At the r²SCAN level, rhombohedral InTlF₆ (R3̄) (at the lattice parameters of BiTlF₆) shows an average electron effective mass of 0.51 m0.
According to HSE06, monoclinic Na₂AlNiO₄ (P2/m) (P = 4 GPa) (remark: not the ground state) has a largest on-site spin moment of 0.880 Bohr magnetons.
At the r²SCAN level, La₂Sn₂O₇ pyrochlore shows a mh* (harmonic average over directions) of 1.035 m0.
At the r²SCAN level, tetragonal SnHgZn₂S₄ (I4̄2m) (-3% equibiaxial strain in (001), other strain components zero) shows a calculated bandgap of 1.27 eV.
At the rMS-RPBEl level, hexagonal Pd₂In₃ (P6₃/mmc) (remark: doubtful) shows an electronic DOS in a window of about ±0.2 eV centered on the Fermi energy of 0.434 states/eV per atom.
At the HSE06 level, cubic FeZn₁₂ (Im3̄) shows a magnetization M of 0.22 μB per atom.
According to r2SCAN+rVV10, HfSnPt2S8 (P2/m) (-2% biaxial strain in the (001) plane) has a length of lattice vector a of 6.112 Å, a unit-cell parameter b of 3.516 Å, a lattice parameter c of 11.46 Å, a ρ of 6.366 g/cm3, an average nearest-neighbor distance ⟨dNN⟩ of 2.452 Å and a minimum distance from Hf to its nearest neighbors of 2.516 Å.
According to PBEsol, rhombohedral TaW₆Al (R3̄m) has a cell volume per atom of 15.8 Å³/atom.
At the PBEsol level, monoclinic ordered Cd₂SnS₁.₅Se₁.₅ (Cm) (at the lattice parameters of Pb₄Sn₂S₃Se₃) (remark: doubtful: the cells may differ in a second way, such as a distortion that only some of them made, so their differences needn't come from the stated change) shows a calculated bandgap of 0.47 eV.
At the HSE06 level, hexagonal CsHfCl₃ (P6₃/mmc) (remark: doubtful: it includes the strain energy of another functional's geometry) shows a formation energy from the elements of -1.63 eV/atom.
According to optB86b-vdW, tetragonal Nb₂Ag (P4/nmm) has an electronic DOS in a window of about ±0.2 eV centered on the Fermi energy of 0.864 states/eV per atom.
According to r²SCAN, AuCu3-type PuAl₃ has a formation energy from the elements of -0.40 eV/atom. Experimentally, PuAl3 (9-layer polytype, R-3m) has a formation enthalpy of -180.7 kJ/mol (solution calorimetry).